First-principles data

Within r²SCAN, Cd2Hg3STe4 [Cm] (remark: without LO-TO splitting) is found to have a top optical phonon of 254 cm⁻¹.
tetragonal CaHgF<sub>4</sub> [P4/mmm] was studied in r²SCAN+D3(BJ), where its energy of formation equals -2.96 eV per atom.
Within BEEF-vdW, Ti2MoPd3Ge3 [Amm2] is found to have a volume of 15.9 Å³ per atom.
Within GGA-PBEsol, tetragonal Mg<sub>2</sub>PAt [I-42d] is found to have a lowest optical phonon at the zone centre (negative if imaginary) of 41.13 cm⁻¹, a mean electronic relative permittivity of 6.001, a long-wavelength refractive index (mean over directions) of 2.450 and a birefringence (extraordinary less ordinary index) of -0.055.
Within GGA-PBEsol, monoclinic Cs<sub>2</sub>TiF<sub>4</sub>Cl<sub>2</sub> [C2/m] (+0.8% biaxial strain in the (001) plane) is found to have an energy relative to the unstrained cell of 0.192 meV/atom and a mean in-plane stress, positive in tension of 0.146 GPa.
Within PET-OMat-S (machine-learned potential), PtNi2Co3 [P4/mmm] is found to have an elastic constant C44 of 134.7 GPa, a Poisson's ratio (Hill average) of 0.244, a longitudinal speed of sound in a polycrystal of 5.067 km/s, a transverse speed of sound in a polycrystal of 2.947 km/s and an elastic Debye temperature of 427.7 K.
MgPb2Sn2Te5 [Imm2] was studied in r²SCAN, where its energy of formation equals -0.49 eV per atom.
Within r²SCAN, orthorhombic Ag<sub>2</sub>CdPbS<sub>2</sub>Se<sub>2</sub> [Fmm2] (+2.4% shear strain between [100] and [010]) is found to have a calculated band gap of 0.00 eV.
Within rVV10, HfWMo2Se8 [C2] is found to have a lowest optical phonon at the zone centre (negative if imaginary) of 49.40 cm⁻¹.
Within rev-vdW-DF2, 2H-InAs (+0.8% uniaxial strain along [0001]) (remark: without LO-TO splitting) is found to have a top optical phonon of 206 cm⁻¹. Experiment gives InAs (P63mc) a highest zone-centre phonon of 217.2 cm⁻¹ (nanostructure, 78 K, Raman scattering).
Mn4SSeTe2 [R3m] was studied in GGA-PBEsol, where its net moment equals 2.40 μB per atom.
Within BEEF-vdW, rhombohedral LuNiCuZn [R3m] is found to have a density of states within about 0.2 eV of the Fermi level of 0.544 states/eV per atom and a mean Fermi velocity of 5.612 10⁵ m/s.